Computed values

Ti2Hf2S5Se3 (#6) by HSE06+D3 -> mean atomic volume 22.2 Å3/atom
Sn2Hg3Se2Te3 (C2/m) by r2SCAN -> mean atomic volume 27.8 Å3/atom
Al2Zr5C3 (#166) by PET-OMat-S (machine-learned potential) -> mean atomic volume 16.6 Å3/atom
InAlGa6As7Sb (#8), ε_[001] = -1%, uniaxial by PET-OMat-S (machine-learned potential) -> mean atomic volume 25.1 Å3/atom
beta-cristobalite silica (#122) by PBEsol -> mean atomic volume 15.1 Å3/atom [lab value: SiO2 (P3221): volume = 12.54 Å³/atom (diffraction)]
C6F6 (#14) by r2SCAN+D4 -> mean atomic volume 11.9 Å3/atom [lab value: C6F6 (I41/a): volume = 12.62 Å³/atom (125 K, diffraction)]
IrSb (#186) by PET-MAD-S 1.6 (machine-learned potential) -> mean atomic volume 25.2 Å3/atom
AlGaFe (#107), at 6 GPa by PBE0 -> mean atomic volume 12.0 Å3/atom
tin dioxide (#61) by vdW-DF3-opt1 -> mean atomic volume 12.8 Å3/atom [lab value: SnO2 (P42/mnm): volume = 11.91 Å³/atom (diffraction)]
Ga6Au3Pd (#156) by r2SCAN -> mean atomic volume 18.3 Å3/atom
Mo2WTaSe8 (#187), biaxial ε∥ = -1.5%, (0001) plane by rev-vdW-DF2 -> mean atomic volume 20.4 Å3/atom
TiV3S2Se4Te2 (P3m1) by r2SCAN+D3(BJ) -> mean atomic volume 21.0 Å3/atom
Ni2Cd (#62) by HSE12s (remark: doubtful: the cell isn't fully relaxed) -> mean atomic volume 15.3 Å3/atom
Co2S (#63), at 4 GPa by r2SCAN+D3(BJ) -> mean atomic volume 12.8 Å3/atom
YSc3N2 (#194), biaxial ε∥ = +2.4%, (0001) plane by PBEsol -> mean atomic volume 17.0 Å3/atom
ScTaCo4Ga2 (P-6m2) by MACE-MPA-0 (machine-learned potential) -> mean atomic volume 14.0 Å3/atom
Sn2Ge3Se2Te3 (#44) by PET-OMat-S (machine-learned potential) -> mean atomic volume 28.5 Å3/atom
InPt6Pd2 (#44) by SevenNet-l3i5 (machine-learned potential) -> mean atomic volume 16.0 Å3/atom
MnB (Cmcm), +1% biaxial strain in the (001) plane by r2SCAN (remark: doubtful) -> mean atomic volume 8.5 Å3/atom [lab value: unstrained MnB (Pnma): volume = 8.58 Å³/atom (diffraction)]
Ta2YLaO8 (#5), biaxial ε∥ = +2%, (001) plane by r2SCAN -> mean atomic volume 13.3 Å3/atom
Zn2SnCdO4 (#44) by SevenNet-0+D3(BJ) (machine-learned potential) -> mean atomic volume 15.1 Å3/atom
BiInCsH (#156), biaxial ε∥ = +2%, (0001) plane by MS-PBEl -> mean atomic volume 36.2 Å3/atom
Al3Ni3Ru2Si2 (#38), biaxial ε∥ = +1%, (001) plane by HISS -> mean atomic volume 11.9 Å3/atom
WBa2O5 (#62), biaxial ε∥ = +1%, (001) plane by HSE06 -> mean atomic volume 15.5 Å3/atom
SnTiCa2PN3 (#6) by PET-OMAD-S (machine-learned potential) -> mean atomic volume 14.6 Å3/atom
HgTe (P63/mmc), at 0.5 GPa by r2SCAN (remark: doubtful: it relaxed to a cell whose proportions differ from the given one's by over 8%) -> mean atomic volume 35.7 Å3/atom [lab value: HgTe (F-43m) at ambient pressure: volume = 34.01 Å³/atom (diffraction)]
In4PAs3 (Amm2) by PET-OMAD-S (machine-learned potential) -> mean atomic volume 27.5 Å3/atom
Ga3Pt5 (#55), ε_[001] = -1%, uniaxial by r2SCAN -> mean atomic volume 14.9 Å3/atom [lab value: unstrained Ga3Pt5 (Cmmm): volume = 14.74 Å³/atom (diffraction)]
D022 Pd3Nb (#139), biaxial ε∥ = +1.5%, (110) plane by PET-OMAD-S (machine-learned potential) -> mean atomic volume 15.3 Å3/atom [lab value: unstrained Pd3Nb (I4/mmm): volume = 15.01 Å³/atom (diffraction)]
Cu5AgNi2 (I4/mmm) by r2SCAN -> mean atomic volume 11.9 Å3/atom
MoWNb (#156), at 16 GPa by MACE-MPA-0 (machine-learned potential) -> mean atomic volume 15.8 Å3/atom
Hg3S2Se (R3m) by PBEsol -> mean atomic volume 26.5 Å3/atom